Simulation summary

1. MgY2S3 (P-3m1, No. 164): DFT (PBEsol) (remark: without LO-TO splitting) top optical phonon 347 cm-1
2. Mg2V2O7 (C2/m), -1% biaxial strain in the (100) plane: DFT (PBEsol) (remark: without LO-TO splitting) top optical phonon 920 cm-1
3. LaCoNiB2 (I-4m2, No. 119): DFT (PBEsol) (remark: without LO-TO splitting) top optical phonon 578 cm-1
4. CdI2-type VI2 (P-3m1): r²SCAN+D3(BJ) (remark: without LO-TO splitting) top optical phonon 208 cm-1
5. B3N2P (Imm2): GFN1-xTB (tight binding) (remark: without LO-TO splitting) top optical phonon 982 cm-1
6. La2AuAg3 (Pmm2, No. 25), at 4 GPa: PET-OMat-S (machine-learned potential) (remark: without LO-TO splitting) top optical phonon 168 cm-1
7. ordered Sr0.75Ca0.25Br2 (I4/mmm, No. 139): r2SCAN meta-GGA (remark: without LO-TO splitting) top optical phonon 153 cm-1
8. AlBiCl6 (P312, No. 149): rVV10 (remark: without LO-TO splitting) top optical phonon 323 cm-1
9. CsAgPo (P4/nmm, No. 129): DFT (PBEsol) (remark: without LO-TO splitting) top optical phonon 95 cm-1
10. HgZnS2 (Pna21), +2% biaxial strain in the (001) plane, other dimensions held: HSE06 hybrid DFT (remark: without LO-TO splitting) top optical phonon 305 cm-1
11. ReIr5 (Cmmm, No. 65), under biaxial strain of -1.5% in the (001) plane: DFT (PBEsol) (remark: without LO-TO splitting) top optical phonon 218 cm-1
12. MgTe (R-3m, No. 166): r²SCAN+D3(BJ) (remark: without LO-TO splitting) top optical phonon 261 cm-1
13. Mg2Zn2SeTe3 (P-4m2, No. 115), +1.5% [100]/[001] shear strain: DFT (PBEsol) (remark: without LO-TO splitting) top optical phonon 308 cm-1
14. VGeAs (I4mm, No. 107): PET-OMAD-S (machine-learned potential) (remark: without LO-TO splitting) top optical phonon 255 cm-1
15. Mg2C3 (C2/m, No. 12), [001] axis strained uniaxially by +3.6%: r2SCAN meta-GGA (remark: without LO-TO splitting) top optical phonon 1727 cm-1
16. PdSbAs (Pmn21, No. 31), (001) biaxial strain, ε∥ = +1.6%, ε⊥ = 0: DFT (PBEsol) (remark: without LO-TO splitting) top optical phonon 217 cm-1
17. rhombohedral BaTiO3 (R3m, No. 160), [1-100] axis strained uniaxially by -2.4%: DFT (PBEsol) (remark: without LO-TO splitting) top optical phonon 521 cm-1; vs experimental value: unstrained BaTiO3 (R3m): highest zone-centre phonon 522 cm⁻¹ (single crystal, Raman scattering)
18. CuIn5 (P4/mmm), on the lattice of AuIn5: DFT (PBEsol) (remark: without LO-TO splitting) top optical phonon 112 cm-1
19. ordered Mg0.5Hg0.5Te (Pmn21, No. 31), at 2 GPa: HSE06 hybrid DFT (remark: without LO-TO splitting) top optical phonon 280 cm-1
20. MgAg2SiSe4 (I-42m): HSE06 hybrid DFT (remark: without LO-TO splitting) top optical phonon 421 cm-1
21. HfZrSi2O8 (I-4, No. 82), under biaxial strain of -1.2% in the (001) plane: DFT (PBEsol) (remark: without LO-TO splitting) top optical phonon 897 cm-1; vs experimental value: unstrained HfZrSi2O8 (alloy, I41/amd): highest zone-centre phonon 1014 cm⁻¹ (Raman spectroscopy)
22. NaBiF4 (I41/amd, No. 141), cell parameters taken from AgBiF4: HSE06 hybrid DFT (remark: without LO-TO splitting) top optical phonon 416 cm-1
23. K3Ag3P2 (R-3m): DFT (PBEsol) (remark: without LO-TO splitting) top optical phonon 322 cm-1
24. LiKMoO4 (I-4, No. 82): DFT-LDA (remark: without LO-TO splitting) top optical phonon 920 cm-1
25. KNa2PO3S (Cm, No. 8), under biaxial strain of -1% in the (001) plane: r2SCAN meta-GGA (remark: without LO-TO splitting) top optical phonon 1056 cm-1
26. HfV3P2 (I4mm, No. 107), under biaxial strain of -1.5% in the (110) plane: PET-OMAD-S (machine-learned potential) (remark: without LO-TO splitting) top optical phonon 439 cm-1
27. BeZnSe2 (Pmn21, No. 31): DFT (PBEsol) (remark: without LO-TO splitting) top optical phonon 540 cm-1
28. GaPO2S2 (P1, No. 1): SevenNet-0 (machine-learned potential) (remark: without LO-TO splitting) top optical phonon 925 cm-1
29. Y2Au2In (Cmmm, No. 65): DFT (PBEsol) (remark: without LO-TO splitting) top optical phonon 158 cm-1
30. Mg3CuAl3Si2 (P-62m, No. 189): DFT (PBEsol) (remark: without LO-TO splitting) top optical phonon 343 cm-1
31. Sr2Mg2Au2Si3Ge (C2): DFT (PBEsol) (remark: without LO-TO splitting) top optical phonon 407 cm-1
32. Y4Hf3ZrP4 (C2/m, No. 12): r2SCAN meta-GGA (remark: without LO-TO splitting) top optical phonon 276 cm-1